Calculated properties

| crystal | symmetry | system | method | remark | result | measured |
|---|---|---|---|---|---|---|
| ZnNi<sub>2</sub>RuSc<sub>4</sub> | R-3m, #166 | - | GGA-PBEsol | - | arithmetic mean of the Voigt and Reuss shear moduli 52.70 GPa; aggregate Young's modulus Y (VRH) 137.1 GPa; C<sub>11</sub> 185.7 GPa; C<sub>12</sub> 85.25 GPa; C<sub>13</sub> 76.15 GPa; C<sub>33</sub> 187.9 GPa | - |
| AgLaSb | P6<sub>3</sub>/mmc, #194 | - | HSE | - | bulk modulus B 64 GPa | - |
| CdAg<sub>2</sub>SiTe<sub>4</sub> | I-42m, #121 | - | GGA-PBEsol | doubtful: it relaxed to a cell whose proportions differ from the given one's by over 8% | theoretical band gap 0.22 eV | - |
| CuMg5 | P4/mmm | - | GGA-PBEsol | - | ΔH<sub>f</sub> -0.01 eV per atom | - |
| HgSbAs | P3m1 | - | DFT-LDA | - | θ<sub>D</sub> from the mean sound velocity 196.5 K | - |
| orthorhombic CoMnSi | - | +2% (001) biaxial strain | PBEsol+DMFT | - | maximum long-time d-shell magnetic moment in the paramagnetic phase 2.755 μB; largest instantaneous d-electron local moment 3.106 μB | - |
| Ag<sub>2</sub>SiSe<sub>3</sub> | Cc, #9 | - | HSE | - | theoretical direct gap E<sub>g</sub>,dir 2.191 eV | - |
| WGeSi2O8 | P3 | - | PET-OMAD-S (machine-learned potential) | - | volume 18.5 Å^3/atom | - |
| WMnSrO<sub>6</sub> | P312, #149 | - | r²SCAN | - | bulk modulus B 110 GPa | - |
| β-Li<sub>3</sub>N | P6<sub>3</sub>/mmc, #194 | +3% [11-20]/[1-100] shear strain | HSE | - | theoretical band gap 2.26 eV | unstrained Li3N (hexagonal alpha-Li3N, P6/mmm): band gap = 2.18 eV (single crystal, optical measurement) |
| Ga<sub>2</sub>In<sub>2</sub>BAs<sub>5</sub> | R3m, #160 | -4.5% (0001) biaxial strain | MACE-MPA-0 (machine-learned potential) | - | volume 22.8 Å^3/atom | - |
| CuAuPS<sub>4</sub> | I-4, #82 | - | r²SCAN | - | theoretical band gap 0.00 eV | - |